{"formula": "Rh2Zr3Si4", "sg": "C2/m", "xc": "r2SCAN", "mean atomic volume [A^3/atom]": 16.4}
{"formula": "Ta10SeS3", "sg": "P4mm", "xc": "r2SCAN+rVV10", "mean atomic volume [A^3/atom]": 17.4}
{"formula": "SrAgP", "sg": "P-6m2", "expt.": "SrAgP (P63/mmc): volume = 23.09 Å³/atom (diffraction)", "xc": "r2SCAN", "mean atomic volume [A^3/atom]": 23.6}
{"formula": "Cr4AsP3", "sg": "Pmm2", "xc": "r2SCAN", "mean atomic volume [A^3/atom]": 15.0}
{"formula": "MnAl2Sb2(PO4)6", "sg": "R-3", "xc": "r2SCAN+U", "mean atomic volume [A^3/atom]": 12.1}
{"formula": "Sc6BiP4", "sg": "Cmcm", "xc": "r2SCAN", "mean atomic volume [A^3/atom]": 20.8}
{"formula": "Cd5(BO3)3F", "sg": "Cm", "expt.": "volume = 12.13 Å³/atom (293 K, diffraction)", "xc": "r2SCAN", "mean atomic volume [A^3/atom]": 12.0}
{"formula": "SnIn2Au2", "sg": "Cmcm", "xc": "r2SCAN", "mean atomic volume [A^3/atom]": 24.4}